formula	space group	functional	remark	E_f [eV atom⁻¹]	measured
cubic AlMoTi2	Fm-3m	DFT (r2SCAN)	-	-0.4	-
monoclinic GaInSc2N4	C2/m	DFT-LDA	doubtful: it includes the strain energy of another functional's geometry	-1.4	-
rhombohedral Cu8SF6	R-3	DFT (r2SCAN)	-	-1.0	-
rhombohedral YKSeTe	R3m	rev-vdW-DF2	-	-1.6	-
K2PtCl4	P4/mmm	MS-B86bl	-	-1.3	formation enthalpy -1068 kJ/mol (298 K)
monoclinic CdAg2GeSeTe3	Cm	optB88-vdW	-	-0.2	-
orthorhombic Al2NiZn2Zr3Mg	Amm2	DFT (r2SCAN)	-	-0.5	-
Mg3Pt6CoNi2	C2/m	hybrid DFT (HSE06)	-	-0.7	-
monoclinic Pb4Se2STe	Cm	DFT (r2SCAN)	-	-0.6	-
cubic ZrSrF6	Fm-3m	hybrid DFT (HSE06)	-	-4.0	-
SrCdIn2Ge	I4mm	DFT (r2SCAN)	-	-0.4	-
orthorhombic AgIrCaBaN	Imma	DFT (r2SCAN)	-	-0.5	-
rhombohedral Al2Ga2P3Sb	R3m	DFT (r2SCAN)	-	-0.5	-
orthorhombic FeTiO3	Amm2	mBEEF	-	-2.5	FeTiO3 (R-3): formation enthalpy -1237 kJ/mol (298 K, Kubaschewski's thermochemical tables)
triclinic WScMg2SO5	P1	DFT (PBEsol)	-	-2.4	-
Ta2B	R3m	hybrid DFT (HSE06)	doubtful: it includes the strain energy of another functional's geometry	-0.4	-